Computed values

1. orthorhombic chrome carbide: BEEF-vdW net magnetic moment μ 0.00 μB/atom
2. La5Si3 (space group I4/mcm): r2SCAN0 net magnetic moment μ 0.02 μB/atom
3. L12 ScPt3 (space group Pm-3m): revPBE net magnetic moment μ 0.00 μB/atom
4. pyrite-type manganese disulfide: BEEF-vdW (remark: in its own antiferromagnetic order) net magnetic moment μ 0.00 μB/atom
5. A15 triniobium aluminide: SCAN net magnetic moment μ 0.04 μB/atom
6. La4FeSb2Se10 (space group Pbcm): r2SCANh (remark: in its own antiferromagnetic order) net magnetic moment μ 0.00 μB/atom
7. YMnO3 (space group P63cm): PBE+U net magnetic moment μ 0.80 μB/atom [measured: YMnO3 (hexagonal, P63cm): saturation moment per atom = 0.04 μB (in a saturating field, average per Mn over oxygen-deficient strained film on Al2O3 with coexisting ferromagnetic and antiferromagnetic regions, SQUID magnetometry)]
8. delta-TiH2 (space group Fm-3m): vdW-DF-cx net magnetic moment μ 0.00 μB/atom
9. manganese(II) bromide (space group P-3m1): HSE06 (remark: in its own antiferromagnetic order) net magnetic moment μ 0.00 μB/atom
10. Heusler Co2FeGe (space group Fm-3m): BEEF-vdW net magnetic moment μ 1.45 μB/atom [measured: saturation moment per atom = 1.498 μB (polycrystal, saturation magnetization)]
11. haydeeite (Cu3Mg(OH)6Cl2): r2SCAN+U+rVV10 net magnetic moment μ 0.17 μB/atom
12. L12 uranium trialuminide: optB86b-vdW (remark: in its own antiferromagnetic order) net magnetic moment μ 0.00 μB/atom
13. MnPd (space group Pm-3m): r2SCAN (remark: in its own antiferromagnetic order) net magnetic moment μ 0.00 μB/atom
14. CuCd(SeO3)2 (space group P21/c): r2SCANh (remark: in its own antiferromagnetic order) net magnetic moment μ 0.00 μB/atom
15. chromium arsenide (space group Pnma): vdW-DF3-opt2 (remark: in its own antiferromagnetic order) net magnetic moment μ 0.00 μB/atom [measured: CrAs (zincblende, F-43m): saturation moment per atom = 1.5 μB (film, 300 K, epitaxial on GaAs(001), field in plane, SQUID magnetometry)]
16. monoclinic chromium(III) chloride: r2SCAN+D3 (remark: D3 may have made this false) net magnetic moment μ 0.75 μB/atom [measured: CrCl3 (rhombohedral low-temperature phase, R-3): saturation moment per atom = 0.75 μB (in a saturating field, 2 K, magnetization)]
17. Co2Si (space group Pnma): optB86b-vdW net magnetic moment μ 0.15 μB/atom
18. orthorhombic La4310 (space group Cmce): optB88-vdW (remark: in its own antiferromagnetic order) net magnetic moment μ 0.00 μB/atom
19. SmRh2 (space group Fd-3m): r2SCAN+rVV10 (remark: 4f moments left out) net magnetic moment μ 0.00 μB/atom [measured: saturation moment per atom = 0.177 μB (cubic Laves)]
20. fct iron platinum: revTPSS net magnetic moment μ 1.65 μB/atom [measured: net moment = 1.7 μB/atom]
21. C14 ScFe2 (space group P63/mmc): LAK net magnetic moment μ 1.23 μB/atom [measured: net moment = 0.967 μB/atom (at 4.2 K, by magnetometry)]
22. spinel cadmium chromite (space group Fd-3m): r2SCAN+U net magnetic moment μ 0.86 μB/atom
23. samarium chromite (space group Pnma): r2SCAN (remark: in its own antiferromagnetic order; 4f moments left out) net magnetic moment μ 0.00 μB/atom
24. orthorhombic YTiO3: revPBE net magnetic moment μ 0.20 μB/atom [measured: saturation moment per atom = 0.168 μB (orthorhombic GdFeO3-type perovskite, single crystal, 5 K, SQUID magnetometry)]
25. iron orthosilicate (space group Pnma): MS2 net magnetic moment μ 0.00 μB/atom
26. GdPdBi (space group F-43m): BLYP (remark: in its own antiferromagnetic order) net magnetic moment μ 0.00 μB/atom
27. CuAl2-type diiron boride: BLYP net magnetic moment μ 1.26 μB/atom [measured: saturation moment per atom = 1.27 μB (CuAl2 type)]
28. gadolinium aluminate perovskite: LAK (remark: in its own antiferromagnetic order) net magnetic moment μ 0.00 μB/atom
29. tetragonal CeC2 (space group I4/mmm): r2SCAN (remark: in its own antiferromagnetic order) net magnetic moment μ 0.00 μB/atom
30. orthoferrite ytterbium ferrite: PBE net magnetic moment μ 0.75 μB/atom [measured: saturation moment per atom = 0.009 μB (orthoferrite, in a saturating field, weak ferromagnetic moment of canted antiferromagnet)]
31. γ-titanium aluminide (space group P4/mmm): vdW-DF3-opt2 net magnetic moment μ 0.00 μB/atom
32. Heusler Fe2MnSi: r2SCAN+D4 (remark: in its own antiferromagnetic order) net magnetic moment μ 0.00 μB/atom [measured: saturation moment per atom = 0.525 μB (magnetization)]